Ta3Sn (Pm-3n), Ni substituting for Sn, 1 in 8 by DFT-HSE06 → DOS within ~0.4 eV of E_F 0.823 states/eV per atom
GaAl3As3Sb (P3m1) by DFT-r2SCAN → unit-cell edge length a 4.089 angstrom, unit-cell edge length c 13.50 angstrom
GeHfO3 (R3m), Al substituting for Ge, 1 in 7 by DFT-PBEsol → M_tot per cell 1 μ_B, largest local magnetic moment (spin contribution) 0.143 μ_B
YAlN2(100) surface (Pna21), 11.9 Å slab by DFT-PBEsol → E_vac − E_VBM 3.0 eV
CaPtF6 (R-3), substitutional Ga on the Pt site (Ga(Pt)), 1 of 4 replaced by DFT-r2SCAN → M_tot per cell 1 μ_B, largest local magnetic moment (spin contribution) 0.148 μ_B
Cs2RhF4Cl2 (I4/mmm), (100) surface, 13.8 Å film by r2SCAN+D3(BJ)-ATM → largest local magnetic moment (spin contribution) 0.664 μ_B
Sc5Co4Cu (P4/mmm) by SevenNet-l3i5 (machine-learned potential) → C44 23.84 GPa, VRH Poisson's ratio 0.382, polycrystalline longitudinal elastic wave velocity v_l 5.253 km/s, aggregate shear-wave velocity V_S 2.294 km/s, Debye temperature Θ_D from the average sound velocity 308.2 K
OsAl2 (I4/mmm), (001) surface, 12.4 Å film by WC → E_vac − E_F 3.2 eV
body-centered cubic Ag by SCAN (remark: doubtful) → imaginary part of the refractive index at 589 nm 2.901
Ta3Mo5(100) surface (I4mm), 11.2 Å slab by DFT-PBEsol → γ_surf 3.1 J m-2
Na4UO5 (I4/m), (001) surface, 4.6 Å film by DFT-HSE06 → calculated E_g (direct) 4.081 eV
ordered B3Al0.5In0.5Sb3As (Fmm2) by LAK → DOS within ~0.4 eV of E_F 0.065 states/eV per atom
V11Ru(001) surface (Immm), 18.7 Å slab by DFT-PBEsol → DOS within ~0.2 eV of E_F 1.287 states/eV per atom
BaMg2As2O8 (R-3), substitutional W on the As site (W(As)), 1 of 8 replaced by DFT-r2SCAN → M_tot per cell 0.978 μ_B
PH4Br (P4/nmm), isolated sheet, number of layers: 1 by HSE06+D3 (remark: doubtful: two programs disagree under rVV10) → hole effective mass m_h* harmonically averaged over directions 1.579 m₀
La3CoGa3Ge2 (P31m), neutral Ga interstitial, 27-atom cell, from the pure elements by DFT-PBEsol → E_f 0.8 eV
La2MnPt9 (P4/mmm), neutral Mn antisite on the Pt site (Mn(Pt)) (site 1 of 4), supercell size: 24 atoms by WC → DOS within ~0.4 eV of E_F 0.600 states/eV per atom, spin polarization P close to the Fermi level 19.89 %, M_tot per cell 13.28 μ_B, largest local magnetic moment (spin contribution) 3.982 μ_B
monoclinic AlNbO4, substitutional Sn on the Al site (Sn(Al)), 1 of 6 replaced by DFT-PBEsol (remark: doubtful: the moment doesn't fit the electron count, so bands are partly filled on this k-mesh) → calculated largest gap near E_F 3.540 eV, calculated HOMO-LUMO energy gap ΔE_HL 0.000 eV
NiSO4 (Cmcm), neutral O interstitial (O(i)), supercell size: 48 atoms by DFT-r2SCAN (remark: not the ground state) → calculated largest gap near E_F 2.017 eV, calculated HOMO-LUMO energy gap ΔE_HL 2.017 eV
Mn2GeI6 (P-31m) by rVV10 (remark: not the ground state; doubtful) → electron effective mass m* 2.88 m₀
rutile GeO2 (P42/mnm), substitutional Pt on the Ge site (Pt(Ge)), 1 of 8 replaced by DFT-HSE06 → calculated largest gap near E_F 3.541 eV, calculated HOMO-LUMO energy gap ΔE_HL 3.541 eV [experimental value: undoped GeO2 (rutile, P42/mnm): band gap 4.68 eV (10 K, optical absorption)]
RbLiH2Br3Cl (P1) by DFT-PBEsol → density 2.992 g cm⁻³, mean NN distance 1.970 angstrom, unit-cell edge length a 5.959 angstrom, unit-cell parameter b 6.542 angstrom, unit-cell edge length c 6.604 angstrom, average distance from Cl to the nearest atom 1.477 angstrom
FeCu3PtPd4 (Fmm2) by EAM (force field) → cell volume per atom 13 Å³/atom
ordered Ge0.75Si0.25 (C2), substitutional As on the Si site (As(Si)) (next to 3 Ge and 1 Si), 1 of 6 replaced by OFR2 → calculated largest gap near E_F 0.562 eV, calculated HOMO-LUMO energy gap ΔE_HL 0.000 eV